Computed values

compound  symmetry  case  functional  remark  magnetic moment [μB per atom]  lab value
L10 CoPd  -  -  DFT (PBEsol)  -  1.12  CoPd (Fm-3m): saturation moment per atom 1.16 μB (extrapolated to 0 K and infinite field, magnetic induction)
TiCuAg  I4mm  -  hybrid DFT (HSE06)  -  0.21  -
Cs2 F6 Mo1 Na1  Fm-3m  -  DFT (r2SCAN)  -  0.30  -
Co1 Ni1 Zn2  P4/mmm  -  TM  -  0.30  -
rhombohedral LaFeO₃  -  biaxially strained by -1.2% in the (0001) plane  hybrid DFT (HSE06)  -  1.00  unstrained LaFeO3 (orthorhombic perovskite, Pnma): saturation moment per atom 0.0088 μB (single crystal, in a saturating field, weak ferromagnetic moment of canted antiferromagnet)
FeCoNi2  P4/mmm  +2% biaxial strain in the (001) plane, other dimensions held  r²SCAN+SOC  -  1.50  -
Mg2 Ti3  R-3m  -  TM  -  0.38  -
Co2 Ni1 Pt1  I4/mmm  -  DFT (PBEsol)  -  1.14  -
WCu5  R32  -  DFT (r2SCAN)  -  0.18  -
Ni3In  P63/mmc  -  rev-vdW-DF2  -  0.13  -
CoPdAu2In  P3m1  -  DFT (PBEsol)  not the ground state  0.39  -
Fe2MnCo5Al4  I4/mmm  -  DFT (PBEsol)  -  0.92  -
C2 N3 Ti2 W3  P3m1  -  DFT (r2SCAN)  -  0.14  -
Ag1 C1 Co3  Pm-3m  -  DFT (r2SCAN)  -  0.99  -
Ge4 Ni2 V1 Zr1  P4mm  in the unit cell of ZrTiNi₂Ge₄  r²SCAN+rVV10  -  0.22  -
MgFeNi2C  P4/mmm  -  DFT-LDA  -  0.00  -
D019 Fe₃Sn  -  [1-100] axis strained uniaxially by -1%  PBEsol+SOC  -  1.74  unstrained Fe3Sn (P63/mmc): saturation moment per atom 1.7 μB (single crystal, 2 K, SQUID magnetometry)
Ag3 Ni3 O4  R-3m  -  hybrid DFT (HSE06)  doubtful: the cell isn't fully relaxed  0.50  -
Co1 Ni3 Rh2 Ti2  Fmmm  -  DFT-LDA  -  0.13  -
C1 N2 Nb2 Ti1  P3m1  -  DFT (PBEsol)  -  0.08  -
C1 Gd3 Sc1  Pm-3m  in the unit cell of Gd₃ScO  DFT (PBEsol)  doubtful  4.45  -
N1 Nd3 Pb1  Pm-3m  -  PBEsol+U+SOC  -  1.87  -
Ag1 Ni3 Pd1  C2/c  -  DFT (PBEsol)  doubtful: it relaxed to a cell whose proportions differ from the given one's by over 8%  0.39  -
Ba1 Cr1 O6 Sr1 Ta1  F-43m  pressurized to 6 GPa  DFT (PBEsol)  not the ground state  0.30  -